Computed values

Compound, Symmetry, Case, Functional, Calculated Eg [eV], measured
ordered Cd0.25Zn0.75O, "Pmm2, No. 25", -, DFT-HSE06, 1.86, "Cd0.25Zn0.75O (alloy, P63mc): band gap 2.46 eV (film, near-band-edge luminescence)"
CoTi2, "I4/mmm, No. 139", -, r2SCAN+rVV10, 0.00, "CoTi2 (Fd-3m): band gap 0 eV (a metal, no gap)"
Ca4O13Sc6, "I-43m, No. 217", -, HSE12s, 5.38, -
HfZrO4, I-4m2, +0.75% biaxial strain in the (001) plane, TASK, 5.27, -
S7Sn3TeV, "P3m1, No. 156", -, r2SCAN+D3(BJ), 0.00, -
Al2CaS4, "I422, No. 97", -, DD-r2SCANH, 5.42, "Al2CaS4 (Fddd): band gap 4.83 eV (single crystal, 13 K, optical absorption)"
ZnGeAs2, Pna21, -, r2SCAN+rVV10, 0.74, "ZnGeAs2 (chalcopyrite, I-42d): band gap 1.15 eV (300 K)"
Pb2Zn3CdO6, C2, -, HISS+SOC, 2.79, -